First-principles data

Q: What does r2SCAN+U give for orthorhombic Ba1 Mo2 O4 (P21212)?
A: The net magnetization is 0.00 μB per atom.

Task: estimate the PBEsol+DMFT at 600 K with a fixed double counting result for monoclinic manganese disilicide (C2/m).
Answer: smaller of the magnetic-ion shares of the valence and conduction band edge states in DMFT, taken as 0 when no gap exists or a wide band sets it 0.00 % and average long-lived magnetic moment of the Mn atoms from DMFT 0.00 Bohr magnetons

Q: What does r2SCAN+rVV10 give for tetragonal La2 O4 Sn1 (I4/mmm)?
A: The net magnetization is 0.00 μB per atom.

Task: estimate the r2SCAN+DMFT at 600 K with a fixed double counting, paramagnetic result for pyrite cobalt disulfide (double counting: fixed, bands: r2scan, kelvin: 600).
Answer: DMFT gap in the paramagnetic phase 0.0 eV, largest long-lived local moment of the paramagnet along a single axis from dynamical mean-field theory 0.75 Bohr magnetons and largest DMFT instantaneous on-site magnetic moment (z component) 1.47 Bohr magnetons
In the lab, CoS2 (Pa-3) shows a band gap of 0 eV (a metal, no gap).

Q: What does the RPA on formation and cohesion (on r2SCAN's orbitals) give for alpha-Al4SiC4?
A: The RPA formation energy is -0.16 eV/atom and the E_coh (RPA) is 5.25 eV/atom.

Task: estimate the r2SCAN+U result for cubic Cu1 Li1 Mn3 O8 Zn1 (P213).
Answer: E_f -1.82 eV/atom

Q: What does r²SCAN give for GaN (Pnma) (no spin)?
A: The D_calc is 5.35 g/cm3 and the energy of cohesion is 4.30 eV/atom.
In the lab, GaN (P63mc) shows a density of 6.1 g/cm³ (298 K). In the lab, GaN (wurtzite, P63mc) shows a cohesive energy of 4.48 eV per atom.

Q: What does r2SCAN+rVV10 give for cubic B1 Sn1 Y3 (Pm-3m)?
A: The modulus of rigidity is 57 GPa and the modulus of elasticity is 135 GPa.

Q: What does r²SCAN give for the tetragonal Si3 Ti1 W4 (211) surface (I4/mcm)?
A: The surface energy σ is 2.38 J/m².

Q: What does r²SCAN give for hexagonal B2 Fe8 Lu1 Sc1 (P6/mmm)?
A: The modulus of rigidity is 91 GPa and the modulus of elasticity is 230 GPa.

Q: What does r2SCAN+U give for cubic Al3 Mo1 O6 (Ia-3)?
A: The calculated VBM–CBM gap is 3.92 eV.

Q: What does r²SCAN give for Y2Ni2S5 (Cmc21)?
A: The net magnetization is 0.00 μB per atom.

Task: estimate the r2SCAN+rVV10 result for cubic zinc tin antimonide (F-43m).
Answer: D_calc 5.72 g/cm3, formation energy with respect to competing phases 39 meV/atom, energy of cohesion 2.73 eV/atom and density of states at the Fermi level 0.10 per eV per atom
Experimentally, ZnSnSb2 (sphalerite, F-43m) has a density of 5.67 g/cm³.

Q: What does HSE06 give for hexagonal Al1 As2 K1 Si1 (P63mc)?
A: The calculated minimum direct band gap is 1.11 eV and the calculated energy gap including spin-orbit interaction is 1.03 eV.

Q: What does r²SCAN give for orthorhombic Ir4 Os3 Re2 Ru3 (Amm2)?
A: The E_f is -0.13 eV/atom.

Q: What does r²SCAN give for the rhombohedral N2 Sn1 Sr1 (10-14) surface (R-3m)?
A: The ionization energy is 3.52 eV.